tetragonal YbNi2Si2 (I4/mmm) | N12 | volume per atom: 14.2 Å³/atom
rhombohedral Ge4Sn (R3m) | r2SCAN+SOC | volume per atom: 25.2 Å³/atom
In2GaN3 (P-3m1), +1.5% uniaxial strain along [0001] | PBEsol | volume per atom: 11.6 Å³/atom
Sc2SbBi (P63/mmc), at 4 GPa | r²SCAN | volume per atom: 25.1 Å³/atom
Ag2Te (P63/mmc) | r²SCAN | volume per atom: 25.4 Å³/atom [observed: Ag2Te (P21/c): volume 22.56 Å³/atom (297 K, diffraction)]
AgBr (F-43m) | PBEsol | volume per atom: 28.9 Å³/atom [observed: AgBr (Fm-3m): volume 24.07 Å³/atom (diffraction)]
MgTi2Cu3 (P4/mmm) | r²SCAN | volume per atom: 14.7 Å³/atom
Sc3In3SnGe2Al3 (P-1) | PET-OMat-S (machine-learned potential) | volume per atom: 20.4 Å³/atom
orthorhombic InHBr (Immm) | PET-MAD-S 1.6 (machine-learned potential) | volume per atom: 28.4 Å³/atom
orthorhombic BrF5 (Cmc2_1), external pressure of 1.5 GPa | rVV10 | volume per atom: 13.8 Å³/atom
HfZrSi (Ima2) | HSE06 | volume per atom: 19.0 Å³/atom
tetragonal CoPtSi4 (P4/mmm), external pressure of 3 GPa | SevenNet-0 (machine-learned potential) (remark: doubtful: it relaxed to a cell whose proportions differ from the given one's by over 8%) | volume per atom: 14.2 Å³/atom